Calculated properties

optB86b-vdW predicts that Heusler AlZrPd2 (Fm-3m) has a mean atomic volume of 17 Å³/atom. revPBE+D3 gives RbH3Se2O6 (P2_12_12_1) a mean atomic volume of 14 Å³/atom. In experiments on it, the volume is 13.84 Å³/atom (diffraction). LDA predicts that CsCl-type cesium bromide has a mean atomic volume of 35 Å³/atom. GGA-PBE gives Ni2Si (Pnma) a mean atomic volume of 11 Å³/atom. Experiment gives it a volume of 10.92 Å³/atom (diffraction). GGA-PBEsol gives marcasite-type ruthenium diantimonide (Pnnm) a mean atomic volume of 21 Å³/atom. Experiment gives it a volume of 21.05 Å³/atom (diffraction). optB88-vdW predicts that calcium iridate (Cmcm) has a mean atomic volume of 11 Å³/atom. Experiment gives it a volume of 11.34 Å³/atom (diffraction). r²SCAN0 predicts that Cd2SrSb2 (P-3m1) has a mean atomic volume of 31 Å³/atom. Experiment gives it a volume of 30.04 Å³/atom (diffraction). r²SCAN+D3 predicts that orthorhombic bixbyite dimanganese trioxide has a mean atomic volume of 10 Å³/atom. Measurements on it find a volume of 10.44 Å³/atom (diffraction). AM05 predicts that forsterite (magnesium orthosilicate) has a mean atomic volume of 10 Å³/atom. Experiment gives it a volume of 10.34 Å³/atom (diffraction). rVV10 gives Pb4V2O21Se6 (Fdd2) a mean atomic volume of 15 Å³/atom. Experiment gives Pb4V2O21Se6 (Fdd2) a volume of 15.07 Å³/atom (296 K, diffraction). r²SCAN+D4 gives kesterite Cu2ZnGeS4 (I-4) a mean atomic volume of 18 Å³/atom. LDA gives chalcopyrite silver indium diselenide a mean atomic volume of 26 Å³/atom. Experiment gives it a volume of 27.00 Å³/atom (diffraction). BEEF-vdW predicts that thorium sesquisulfide (Pnma) has a mean atomic volume of 24 Å³/atom. In experiments on Th2S3 (Pnma), the volume is 23.61 Å³/atom (diffraction). rev-vdW-DF2 gives Cd4As2Br3 (Pa-3) a mean atomic volume of 29 Å³/atom. Measurements on Cd4As2Br3 (Pa-3) find a volume of 27.95 Å³/atom (150 K, diffraction). optB88-vdW gives TlHgCl3 (Pnma) a mean atomic volume of 28 Å³/atom. HSE gives Ba4B11O20F (Cmc2_1) a mean atomic volume of 12 Å³/atom. In the lab, it shows a volume of 12.04 Å³/atom (296 K, diffraction). HSE06+D3 gives D022 TiAl3 (I4/mmm) a mean atomic volume of 15 Å³/atom. OFR2 predicts that copper diphosphide (P2_1/c) has a mean atomic volume of 16 Å³/atom. In the lab, it shows a volume of 16.14 Å³/atom (diffraction). GGA-PBE predicts that Ag2Y (I4/mmm) has a mean atomic volume of 22 Å³/atom. optB86b-vdW gives GaTi2 (P6_3/mmc) a mean atomic volume of 16 Å³/atom. Measurements on it find a volume of 16.15 Å³/atom (diffraction). vdW-DF2 gives thorium oxyselenide (P4/nmm) a mean atomic volume of 21 Å³/atom. Experiment gives it a volume of 19.10 Å³/atom (diffraction). revPBE+D3 predicts that cotunnite-type barium hydride has a mean atomic volume of 18 Å³/atom. Measurements on it find a volume of 18.54 Å³/atom (diffraction). PBE+U predicts that neodymium orthoferrite (NdFeO3) has a mean atomic volume of 12 Å³/atom. In experiments on it, the volume is 11.82 Å³/atom (293 K, diffraction). rev-vdW-DF2 gives half-Heusler SnPtTi (F-43m) a mean atomic volume of 20 Å³/atom. When it is measured, the volume is 19.48 Å³/atom (diffraction).